Computed values

Formula  Symmetry  Case  Functional  Calculated energy gap [eV]  lab value
KGaGeO4  P63  on the lattice of KGaSiO4  HSE06@PBE  5.16  -
Ni3Au  Pm-3m  -  AM05  0.00  -
trigonal ordered SnS₁.₂₅Se₀.₇₅  P3m1, #156  in the unit cell of Mo₄S₅Se₃  PBE+D3(BJ)  0.00  unstrained SnS1.25Se0.75 (alloy, P-3m1): optical gap 1.71 eV (300 K, piezoreflectance)
trigonal AlIn₂P₃  P3m1, #156  -  PBE0  2.51  -